According to PET-OMAD-S (machine-learned potential), Ga4ZnAs4S (R3m) has a lowest optical phonon at the zone centre (negative if imaginary) of 40.78 cm⁻¹, a mean lattice thermal conductivity at 300 K of 17.72 W/(m K), a lattice thermal conductivity across the c axis at 300 K of 19.09 W/(m K), a lattice thermal conductivity along the c axis at 300 K of 14.97 W/(m K) and a mean lattice thermal conductivity at 300 K with a single isotope of each element of 18.02 W/(m K).

According to DFT (r2SCAN), AlRh4Mg2Si (P4/mmm) has a formation energy of -0.88 eV/atom.

At the hybrid DFT (HSE06) level, InTlSe2O6F2 (Pm) shows a formation energy of -1.19 eV/atom.

According to optB88-vdW, tantalum diarsenide (TaAs2) (P6422) has a density of states within about 0.2 eV of the Fermi level of 0.603 states/eV per atom.

At the HSE06+BSE level, bismuth tungsten oxide (Bi2WO6) (Aea2) (at a pressure of 6 GPa) shows a binding energy of the lowest direct exciton of 0.351 eV.

At the hybrid DFT (HSE06) level, Al3InN4 (P3m1) ((0001) in-plane biaxial strain of +0.8%) shows a computed smallest direct gap of 2.635 eV.

At the DFT (r2SCAN) level, columbium (Nb) ((001) in-plane biaxial strain of -2%) shows a density of states within about 0.2 eV of the Fermi level of 1.448 states/eV per atom, a mean Fermi velocity of 5.798 10⁵ m/s, a Drude plasma energy (mean over directions) of 9.399 eV, a Drude plasma energy (in the basal plane) of 9.509 eV, a Drude plasma energy (along c) of 9.173 eV and a resistivity times mean free path, ρλ (mean over directions) of 3.901 10⁻¹⁶ Ω m². In the lab, unstrained Nb (Im-3m) shows a plasma energy of 7.21 eV (from infrared Drude fit, optical) and a product of resistivity and mean free path of 3.7 10⁻¹⁶ Ω m² (the empirical constant of Goodman and Kuhn).

At the SevenNet-0 (machine-learned potential) level, EuGe2-type barium silicide ((10-10) in-plane biaxial strain of +1.5%, no out-of-plane cell relaxation) shows a lowest optical phonon at the zone centre (negative if imaginary) of 75.37 cm⁻¹.

According to PET-OMAD-S (machine-learned potential), AlKCs2H6 (Fm-3m) has a bulk modulus of 22 GPa.

At the HSE12+SOC level, In2GaP2As (Cm) (on the lattice of In2GaP2Sb) shows a computed band gap of 0.90 eV.

At the DFT-PBEsol level, Al2MnCr3 (P4mm) (using the Cr3MnGa2 cell parameters) (remark: without LO-TO splitting) shows a highest zone-center phonon frequency of 420 cm-1.

According to DFT (LDA), SiGe (P-6m2) ((0001) in-plane biaxial strain of +0.5%) has a volume of 21.1 Å³/atom.

At the DD-RSH-CAM level, Ag2Ba2SeTeF2 (P4mm) ((100) in-plane biaxial strain of +3%) shows a computed smallest direct gap of 2.544 eV.

According to SevenNet-0 (machine-learned potential), Cr2Ti3 (R-3m) (remark: doubtful: it relaxed to a cell whose proportions differ from the given one's by over 8%) has a volume of 14.5 Å³/atom.

According to WC, PtAu (P-6m2) has a density of states within about 0.2 eV of the Fermi level of 1.314 states/eV per atom and a mean Fermi velocity of 2.982 10⁵ m/s.

At the DFT-PBEsol level, AlGaO3 (R3c) (remark: without LO-TO splitting) shows a highest zone-center phonon frequency of 702 cm-1.